DFT results

When Bi8Se9 (R-3m) is measured, the formation enthalpy is -500 kJ/mol (powder, 298 K, EMF of concentration cells). Calculations on Bi8Se9 (space group R-3m) with rev-vdW-DF2 yield an energy of formation of -0.32 eV per atom.